Computed values

Task: estimate the HSE result for K3NbO4 (Imm2).
Answer: theoretical lowest direct bandgap 4.243 eV

Task: estimate the DD-RSH-CAM result for Ca3AlAsO3 (P63/mmc).
Answer: theoretical lowest direct bandgap 1.990 eV

Q: What does HSE give for InGa3P2As2 (R3m) (+2.25% shear strain between [0001] and [1-100])?
A: The theoretical lowest direct bandgap is 0.993 eV, the strain-induced change in total energy is 1.461 meV per atom and the shearing stress is 0.911 GPa.

Task: estimate the HSEsol result for CsKO (R3m, no. 160).
Answer: theoretical lowest direct bandgap 2.289 eV

Q: What does r²SCAN give for BGa2P3 (P3m1, no. 156) ((0001) in-plane biaxial strain of -2.25%)?
A: The theoretical lowest direct bandgap is 1.356 eV.

Q: What does GGA-PBEsol give for InGaAl2N4 (I-42m) (+2.4% biaxial strain in the (001) plane)?
A: The theoretical lowest direct bandgap is 1.827 eV.

Task: estimate the HSE result for LaO4Ta (I4_1/amd, no. 141).
Answer: theoretical lowest direct bandgap 6.152 eV

Task: estimate the HSE result for ordered Ge0.5Si0.5C (P-4m2, no. 115) (under 8 GPa).
Answer: theoretical lowest direct bandgap 2.674 eV

Q: What does DD-r2SCANH+SOC give for Nb2O7Pb2 (C2/m, no. 12)?
A: The theoretical lowest direct bandgap is 4.619 eV.

Task: estimate the TASK result for hexagonal LiO (P6_3/mmc, no. 194) ((0001) in-plane biaxial strain of +1.6%, no out-of-plane cell relaxation).
Answer: theoretical lowest direct bandgap 3.422 eV
Experimentally, unstrained LiO (P63/mmc) has an optical gap of 3.0 eV (powder, 295 K, UV/Vis diffuse reflectance).

Q: What does HSE give for ordered In0.5Ga0.5As (Cm, no. 8) ((001) in-plane biaxial strain of +1.5%)?
A: The theoretical lowest direct bandgap is 0.579 eV.
Measurements on In0.5Ga0.5As (alloy, F-43m) find a band gap of 0.72 eV (polycrystal, 300 K, direct, n = 5e16 to 2.5e18 cm-3, photoconductivity).

Task: estimate the mTASK result for B2C2Ca (I4/mcm, no. 140).
Answer: theoretical lowest direct bandgap 1.463 eV